Simulation summary

With PW91, we obtain for the point defect Ge_Sb in CaMg₂Sb₂ (P3̄m1, trigonal) (doped with 25% germanium) a calculated maximum gap around the Fermi energy of 0.558 eV and a calculated energy separation between the highest filled and lowest empty states of 0.000 eV.
Calculations on Ge3SiO8 (R-3) with HSE06+D3(BJ) yield a calculated maximum gap around the Fermi energy of 3.582 eV and a calculated energy separation between the highest filled and lowest empty states of 3.582 eV.
With HSE06 hybrid DFT, we obtain for In substituting for Cd (site 2 of 2) in CdZn2Se3 (P3m1) (1 in 6) a calculated maximum gap around the Fermi energy of 1.231 eV and a calculated energy separation between the highest filled and lowest empty states of 0.000 eV.
Calculations on WSSe (Pm, monoclinic) with PBE0@PBE yield a calculated maximum gap around the Fermi energy of 2.053 eV and a calculated energy separation between the highest filled and lowest empty states of 2.053 eV. When WSSe (P3m1) is measured, the optical gap is 1.84 eV (film, 1 layer, photoluminescence band centre).
Calculations on the point defect B_Si in silica (SiO₂) (I4₁/amd, tetragonal) (substitution level 1/10) with PBE+D3 yield a calculated maximum gap around the Fermi energy of 5.676 eV and a calculated energy separation between the highest filled and lowest empty states of 0.000 eV. In the lab, undoped SiO2 (α-quartz, P3121) shows a band gap of 8.9 eV.
Calculations on antifluorite potassium telluride with DFT-LDA yield a calculated maximum gap around the Fermi energy of 1.998 eV and a calculated energy separation between the highest filled and lowest empty states of 1.998 eV.
Calculations on LiSrTiH₆ (F4̄3m, cubic) with r2SCAN meta-GGA yield a calculated maximum gap around the Fermi energy of 1.941 eV and a calculated energy separation between the highest filled and lowest empty states of 0.000 eV.
With HSE06 hybrid DFT, we obtain for the point defect Bi_Mg in parascandolaite (potassium magnesium fluoride) (substitution level 1/7) a calculated maximum gap around the Fermi energy of 5.255 eV, a calculated energy separation between the highest filled and lowest empty states of 0.869 eV, a total spin moment per cell of 1 μB and a largest local spin magnetic moment μ_spin of 0.543 μB.
With GGA-PBEsol, we obtain for the point defect Hf_Y in M'-yttrium tantalate (doped with 12.5% hafnium) a calculated maximum gap around the Fermi energy of 3.961 eV and a calculated energy separation between the highest filled and lowest empty states of 0.000 eV. In the lab, YTaO4 (P2/c) shows an optical gap of 5.1 eV (at an unstated temperature, from absorption and luminescence, on a powder).
With rev-vdW-DF2, we obtain for the point defect V_Si⁰ in orthorhombic silicon disulfide (36-atom supercell) a calculated maximum gap around the Fermi energy of 2.202 eV and a calculated energy separation between the highest filled and lowest empty states of 2.202 eV.
Calculations on orthorhombic LaScO3 (Pnma) with PBE+U yield a calculated maximum gap around the Fermi energy of 3.975 eV and a calculated energy separation between the highest filled and lowest empty states of 3.975 eV. In the lab, it shows a band gap of 6.0 eV (onset of optical conductivity).
Calculations on Cl substituting for O in SnO (Pmn21) (1 in 16) with PBE+D3(BJ) (remark: doubtful: the moment doesn't fit the electron count, so bands are partly filled on this k-mesh) yield a calculated maximum gap around the Fermi energy of 1.236 eV and a calculated energy separation between the highest filled and lowest empty states of 0.000 eV. In experiments on undoped SnO (P4/nmm), the band gap is 0.7 eV (indirect, approximate).